Crystal & Symmetry & System & Method & Remark & Result & observed \\
\hline
ordered In0.5Ga0.5Se & P4/mmm, No. 123 & - & vdW-DF-cx & - & calculated band gap 0.00 eV & - \\
AlC2 & P6/mmm & on the lattice of AlB2 & PBE & - & basal-plane ρλ 3.129 10⁻¹⁶ Ω m²; (ρλ)_c 7.218 10⁻¹⁶ Ω m² & - \\
Ag1 La1 Pb5 & P4/mmm, No. 123 & (001) in-plane biaxial strain of -0.75% & PBEsol & doubtful & E_strained − E_unstrained 0.191 meV atom⁻¹ & - \\
In2 N4 Sc1 Y1 & Pmm2, No. 25 & -0.8% axial strain in the [100] direction & PBE & - & E_strained − E_unstrained 0.839 meV atom⁻¹; uniaxial stress (tension positive) -2.414 GPa & - \\
FeCo7 & Fmmm & -1% biaxial strain in the (010) plane & EAM (force field) & - & E_strained − E_unstrained 0.678 meV atom⁻¹; average in-plane normal stress (+ tensile, − compressive) -1.364 GPa & - \\
Mn2NiCu & R3m & +1.2% shear strain between [0001] and [11-20] & MACE-MPA-0 (machine-learned potential) & - & E_strained − E_unstrained 0.300 meV atom⁻¹; tangential stress 0.707 GPa & - \\
ordered Hf0.5Ti0.5Se2 & - & two-dimensional structure & PBEsol & - & cell length a 3.597 angstrom; cell parameter along the b axis 6.230 angstrom; mean nearest-neighbor separation 2.574 angstrom; vertical distance between the top and bottom atoms 3.172 angstrom & - \\
Hf1 Ni1 Si1 & F-43m, No. 216 & - & SevenNet-0 (machine-learned potential) & - & formation enthalpy -0.74 eV/atom & - \\
double perovskite LiLa2RuO6 & - & (100) in-plane biaxial strain of +1.5% & PBE & not the ground state & net spin moment 0.30 μB per atom & - \\
GeSnI4 & - & sheet & HSE06 & - & calculated direct band gap 3.033 eV & - \\
Ag3 In2 Sn1 & P4/mmm, No. 123 & +2.25% axial strain in the [100] direction & MACE-MPA-0 (machine-learned potential) & - & atomic volume 21.8 Å^3/atom & - \\
nickel phosphorus trisulfide & C2/m, No. 12 & -0.5% axial strain in the [100] direction & LDA & - & largest single-site spin moment (m_max) 0.886 μB & unstrained NiPS3 (monoclinic layered honeycomb, C2/m): ordered moment 1.05 μB (for Ni, quoted from earlier experiment) \\
Mg5 O6 Zn1 & C2/m, No. 12 & - & mBJ & - & calculated direct band gap 5.342 eV & - \\
Hf1 O3 Te1 Zr1 & Pmm2, No. 25 & - & PBE0@PBE & - & calculated direct band gap 2.384 eV & - \\
Ir2 Mn1 O12 Sr7 & R32, No. 155 & - & PBE+U & - & formation enthalpy -2.56 eV/atom & - \\
CdMg3S4 & Amm2 & - & PBEsol & - & calculated band gap 2.47 eV & - \\
PbSiC2 & P3m1 & -2% biaxial strain in the (0001) plane & PBE & - & E_strained − E_unstrained 12.50 meV atom⁻¹; average in-plane normal stress (+ tensile, − compressive) -7.145 GPa & - \\
Li2HgSi2O6 & R-3 & - & MACE-MPA-0 (machine-learned potential) & - & atomic volume 14.3 Å^3/atom & - \\
ordered In0.5Ga0.5As & P3m1, No. 156 & (11-20) in-plane biaxial strain of +3% & GFN1-xTB (tight binding) & - & atomic volume 26.1 Å^3/atom & - \\
Sn3SeTe2 & P-3m1 & at 8 GPa & PET-OMAD-S (machine-learned potential) & - & atomic volume 25.8 Å^3/atom & - \\
MgCdZnO3 & P3m1 & - & MACE-MPA-0 (machine-learned potential) & - & atomic volume 13.8 Å^3/atom & - \\
Mo5 Ta3 & Pmmm, No. 47 & - & PET-MAD-S 1.6 (machine-learned potential) & - & bulk modulus K 176 GPa & - \\
Pd1 Pt2 Te3 & Cmc21, No. 36 & (001) in-plane biaxial strain of +1% & PBE & - & longest Pd bond length in the first coordination shell 2.921 angstrom; out-of-plane strain ε_⊥ for the (001) orientation -0.905 % & - \\
C40 chromium disilicide & - & +1.2% axial strain in the [0001] direction & PET-MAD-S 1.6 (machine-learned potential) & - & frequency of the lowest Γ-point optical mode (negative values denote imaginary frequencies) 208.8 1/cm & - \\
tetragonal PTO & - & - & optB88-vdW & - & atomic volume 12.9 Å^3/atom & volume 12.67 Å³/atom (158 K, diffraction) \\
B2NAs & P-6m2 & on the lattice of B2NP & r2SCAN+rVV10 & doubtful: two programs disagree under rev-vdW-DF2 & calculated direct band gap 0.344 eV & - \\
Ga4 In1 P2 Sb3 & R3m, No. 160 & (0001) in-plane biaxial strain of -1.5% & PBEsol & - & out-of-plane strain ε_⊥ for the (0001) orientation 0.744 % & - \\
copper(I) chloride & Fm-3m, No. 225 & - & PBEsol & - & formation enthalpy -0.20 eV/atom & CuCl (zincblende, F-43m): formation enthalpy -0.698 eV/atom (298 K) \\
F8 Sn1 Ti1 & - & two-dimensional structure, ε_biax = -1% in plane & HSEsol & - & E_vac − E_VBM 12.49 eV & - \\
Ni1 Si4 Ti2 Zr1 & Pm, No. 6 & - & PET-OMat-S (machine-learned potential) & - & formation enthalpy -0.58 eV/atom & - \\
ordered W0.75Mo0.25O3 & Cm, No. 8 & -1.2% axial strain in the [100] direction & PBEsol & - & E_strained − E_unstrained 1.150 meV atom⁻¹; uniaxial stress (tension positive) -2.079 GPa & - \\
As4 In6 P1 Sb1 & Pm, No. 6 & (001) in-plane biaxial strain of +1% & PET-OMAD-S+D3(BJ) (machine-learned potential) & - & atomic volume 28.2 Å^3/atom & - \\